r2SCAN+rVV10 gives tetragonal Al$_{2}$Co$_{2}$S$_{5}$ (I$\bar{4}$m2) a largest atomic moment of 2.34 μB and a magnetisation of 0.00 T.
DFT (r2SCAN) gives a monoclinic Al$_{2}$O$_{5}$Si(1 0 $\bar{1}$) slab (C2/m) a surface energy of 0.82 J/m2.
r2SCAN+rVV10 predicts that monoclinic FeGeScSe$_{5}$ (P2$_{1}$/m) has a density of 4.65 g/cm³, an energy above competing phases of 55 meV/atom and a cohesive energy of 4.13 eV/atom.
DFT (r2SCAN) predicts that ilmenite-type GeO$_{3}$Zn (R$\bar{3}$) has a volume of 9.9 Å³/atom.
DFT (r2SCAN) predicts that monoclinic Cs$_{2}$GeSi (C2/c) has a formation energy of -0.23 eV/atom.
r2SCAN+rVV10 predicts that monoclinic MnRh$_{3}$Sb$_{4}$ (P2$_{1}$/c) has a net magnetic moment of 0.00 μB/atom.
the RPA on formation and cohesion (on r2SCAN's orbitals) gives IF3 (Pnma) a formation energy by the RPA of -1.27 eV per atom and a cohesive energy by the RPA of 2.11 eV per atom.
DFT (r2SCAN) predicts that tetragonal B$_{2}$Fe$_{5}$V$_{12}$ (P4/mbm) (remark: the magnetic order is undecided) has a largest atomic moment of 2.55 μB, a magnetisation of 0.29 T and a size of the spin polarisation at Fermi level of 4 %.
DFT (r2SCAN) gives a triclinic As$_{4}$Tc(0 0 1) slab (P$\bar{1}$) a surface energy of 0.66 J/m2.
DFT (r2SCAN) gives orthorhombic Ca$_{5}$Fe$_{6}$O$_{14}$ (Cmc2$_{1}$) a density of 3.66 g/cm³, an energy above competing phases of 38 meV/atom and a cohesive energy of 5.44 eV/atom.
r2SCAN+U gives LiMnO2 (I41/a) a formation energy of -2.14 eV/atom. In the lab, LiMnO2 (Pmmn) shows a formation enthalpy of -839.4 kJ/mol (powder, 300 K).
r2SCAN+rVV10 gives monoclinic As$_{2}$In$_{4}$Se$_{3}$ (C2) a formation energy of -0.53 eV/atom.